{"formula": "MgSb2", "sg": "Pna21", "xc": "RS-DDH", "calculated band gap E_g [eV]": 1.47}
{"formula": "IrCsS2", "sg": "#166", "xc": "PET-MAD-S 1.6 (machine-learned potential)", "atomic volume [Å³ per atom]": 22.5}
{"formula": "In5P3Sb2", "sg": "Imm2", "xc": "HISS", "calculated band gap E_g [eV]": 0.53}
{"formula": "Cs2KOBr", "sg": "P4/mmm", "xc": "DFT-PBEsol", "Debye characteristic temperature from elastic data [K]": 165.7}
{"formula": "AgRbS", "sg": "#194", "xc": "SCAN", "orientationally averaged effective hole mass (harmonic average) [m_0]": 0.232}
{"formula": "CuAu3", "sg": "#139", "xc": "vdW-DF3-opt2", "atomic volume [Å³ per atom]": 16.1, "expt.": "CuAu3 (Pm-3m): volume 17.07 Å³/atom (diffraction)"}
{"formula": "SrNaP", "sg": "#189", "xc": "DFT-PBEsol", "orientationally averaged effective hole mass (harmonic average) [m_0]": 0.296, "isotropic shear modulus μ (Hill approximation) [GPa]": 30.57, "VRH Young's modulus [GPa]": 73.32, "C11 [GPa]": 75.68, "C12 [GPa]": 19.91}
{"formula": "Hf2V3Co", "sg": "R-3m", "case": "-2% uniaxial strain along [11-20]", "xc": "DFT (r2SCAN)", "electronic DOS in a window of about ±0.2 eV centered on the Fermi energy [states/eV per atom]": 0.656, "strain energy [meV atom⁻¹]": 3.163, "σ_uniaxial (tensile > 0) [GPa]": -3.076}
{"formula": "La3As2Te", "sg": "#71", "xc": "DFT-PBEsol", "atomic volume [Å³ per atom]": 29.9}
{"formula": "NbYSi", "sg": "#129", "xc": "HISS", "bulk modulus [GPa]": 113}
{"formula": "SnGaInCdAs4", "sg": "#82", "xc": "DFT (r2SCAN)", "enthalpy of formation [eV per atom]": -0.31}
{"formula": "SrMgPdSi2", "sg": "I-4m2", "xc": "hybrid DFT (HSE06)", "enthalpy of formation [eV per atom]": -0.59}
{"formula": "PtCr3N", "sg": "#221", "xc": "DFT (r2SCAN)", "remark": "not the ground state; doubtful; without LO-TO splitting", "top zone-centre optical mode [cm-1]": 661}
{"formula": "Zn3Hg2Be2Te7", "sg": "#160", "xc": "hybrid DFT (HSE06)", "lowest optical phonon frequency at Γ (imaginary shown as negative) [cm-1]": 18.79}
{"formula": "NbCuO3", "sg": "#12", "case": "+1.5% biaxial strain in the (100) plane", "xc": "DFT (r2SCAN)", "atomic volume [Å³ per atom]": 14.1, "expt.": "unstrained NbCuO3 (C2/m): volume 13.54 Å³/atom (diffraction)"}
{"formula": "PtPdSr2H8", "sg": "#12", "xc": "HSE12+SOC", "calculated smallest direct gap [eV]": 3.305, "orientationally averaged effective hole mass (harmonic average) [m_0]": 0.573}